formula & space group & system & theory & result & measured \\
\hline
Ag2 Ni1 O3 & C2/m & - & r²SCAN+U & shear modulus μ 35 GPa; modulus of elasticity 96 GPa & - \\
Al1 In1 Li2 & R-3m & (01-12) facet & DFT (r2SCAN) & γ_surf 0.6 J/m2 & - \\
Ba1 Be2 S3 & Cmcm & - & hybrid DFT (HSE06) & calculated E_g^dir 3.98 eV & - \\
Au1 Cs2 In3 Te6 & C2/c & temperature: 300 & Boltzmann equation in r²SCAN+rVV10 & mean ratio of phonon line width to phonon frequency at 300 K (DFT-BTE, r2SCAN) 11.64 % & - \\
LiZr2RhIrCuSn2 & R3m & - & r²SCAN+rVV10 & shear modulus μ 52 GPa; modulus of elasticity 140 GPa & - \\
As3 Ga1 O12 Sn1 Tl2 & P213 & - & hybrid DFT (HSE06) & calculated E_g^dir 4.15 eV & - \\
B1 O4 V1 & C2221 & - & r²SCAN+U & calculated E_g^dir 3.31 eV & - \\
Cd1 Pt5 Sr4 & C2/m & - & DFT-PBEsol & shear modulus μ 32 GPa; modulus of elasticity 84 GPa & - \\
Cu2HgSiTe4 & Pmn21 & - & r²SCAN+rVV10 & heat of formation -0.1 eV atom⁻¹ & - \\
MgIn3ON3 & Pmc21 & - & r²SCAN+rVV10 & calculated density 6.04 g/cc; energy relative to competing phases 124 meV atom⁻¹; cohesive energy 4.12 eV atom⁻¹ & - \\
N1 Ta1 V1 & P4/nmm & spin-orbit: if heavy & the Boltzmann equation for a metal (on r²SCAN's electron-phonon coupling, with PBEsol's spin-orbit correction) & phonon contribution to the electrical resistivity at 300 K at the r2SCAN level, with any spin-orbit coupling (SOC) correction included 14.94 μΩ cm; electron-phonon resistivity at 300 K along the direction of highest conductivity 10.85 μΩ cm; maximum-to-minimum directional resistivity ratio 5.58; electronic mean free path ℓ at T = 300 K from r²SCAN, with any spin–orbit coupling correction included 9.1 nm; r2SCAN Drude scattering time τ of electrons at 300 K, including any SOC correction 12.8 fs; r2SCAN resistivity of a square wire of width 8 nm at 300 K, including any spin-orbit correction 22.7 μΩ cm & - \\
Ba1 La4 O15 Ti4 & P-3c1 & - & r²SCAN, of the electrons alone, at long wavelengths & birefringence Δn 0.116; refr. index 2.362 & - \\
Ba3PbO & P63/mmc & - & DFT (r2SCAN) & volume 34 A^3/atom & Ba3PbO (Pm-3m): volume = 32.54 Å³/atom (diffraction) \\
AgAl2AsTe2 & I-4m2 & - & r²SCAN+rVV10 & magnetic moment per atom 0.0 Bohr magnetons per atom & - \\
Ca1 Cr2 O7 & P21 & - & r²SCANh & volume 19 A^3/atom & - \\
Co1 Lu1 Te1 & F-43m & temperature: 300, bands: hse06, carriers: holes, doping: 19 & phonons at Γ and the response to a field (r²SCAN) & static permittivity entered in the AMSET transport calculation 23.6; effective polar optical phonon energy 27 meV & - \\